Simulation summary

GaN4PZn2 (space group I-4) by r2SCAN => elastic constant C13 159.7 GPa, elastic constant C33 284.2 GPa, elastic constant C44 155.8 GPa, Poisson's ratio (Hill average) 0.268, longitudinal speed of sound in a polycrystal 7.847 km/s, transverse speed of sound in a polycrystal 4.419 km/s
Bi2O2Se (space group I4/mmm) by PBEsol => lattice constant a 3.874 Å, lattice constant c 12.15 Å; vs lab value: a = 3.88, c = 12.16 Å (tetragonal layered)
VPtSe4 (space group C2/m), sheet, 1 layer by r2SCAN+D3(BJ) => largest spin moment on one atom 1.275 μB
CGa2La2Ru2 (100) surface (space group C2/m), 12.9 Å film by r2SCAN+SOC (remark: doubtful: it includes the strain energy of another functional's geometry) => surface energy 1.73 J/m2
Cu10SrZr (space group Pmmm) by r2SCAN => lattice constant a 4.004 Å, lattice constant b 5.028 Å, lattice constant c 8.720 Å
AlCu2InTe4 (space group I-42m) by LDA (remark: doubtful) => mean electron mass 0.05 m_e
BRh2Zn (space group P21/m) by PBEsol => volume 11.7 Å³/atom
TeY5 (110) surface (space group P4/mmm), 8.0 Å film by HSE06 => density of states within about 0.2 eV of the Fermi level 0.988 states/eV per atom
GeBiTe3 (space group P-31m) by HSE06+D3(BJ) => calculated smallest direct gap 0.825 eV, hole mass (harmonic mean over directions) 0.446 m_e
PdGaO2 (space group R-3m) by SevenNet-0 (machine-learned potential) => elastic constant C44 39.35 GPa, Poisson's ratio (Hill average) 0.338, longitudinal speed of sound in a polycrystal 5.849 km/s, transverse speed of sound in a polycrystal 2.894 km/s, elastic Debye temperature 426.0 K
La2NiAl4Ge2 (space group I4/mmm) by r2SCAN+rVV10 => density of states within about 0.2 eV of the Fermi level 0.499 states/eV per atom
Ce2Ni2Sn (001) surface (space group Immm), 7.7 Å film by PBEsol+SOC => density of states within about 0.2 eV of the Fermi level 2.770 states/eV per atom, largest spin moment on one atom 0.770 μB, largest orbital moment on one atom, in size 0.639 μB
CuMgP (110) surface (space group F-43m), 8.2 Å film by PBEsol => surface energy 0.81 J/m2
As2SO (space group P-1) by LDA => density of states within about 0.4 eV of the Fermi level 0.193 states/eV per atom
FrCdP (space group P4/nmm), (101) surface, 8.0 Å film by HSE06 => surface energy 0.37 J/m2
CrN (space group I4/m) by HSE12 (remark: doubtful: the cells may differ in a second way, such as a distortion that only some of them made, so their differences needn't come from the stated change) => density of states within about 0.4 eV of the Fermi level 0.339 states/eV per atom